formula  symmetry  method  result  experiment
defect chalcopyrite cadmium indium telluride  I-4  BEEF-vdW  lattice constant a 6.452 Å; lattice constant c 12.792 Å  a = 6.205, c = 12.401 Å (X-ray diffraction)
NiWO4  P2/c  revTPSS  lattice constant a 4.579 Å; lattice constant b 5.657 Å; lattice constant c 4.906 Å; cell angle β 89.78 degrees  a = 4.599, b = 5.664 Å (monoclinic wolframite, 300 K, powder XRD, on the paper's own axes)
Co<sub>3</sub>LuB<sub>2</sub>  P6/mmm  r²SCAN  lattice constant a 4.972 Å; lattice constant c 2.929 Å  a = 4.959, c = 3.035 Å (298 K)
KI  Fm-3m  MS2  lattice constant a 7.087 Å  a = 7.052 Å (NaCl structure, x-ray diffraction)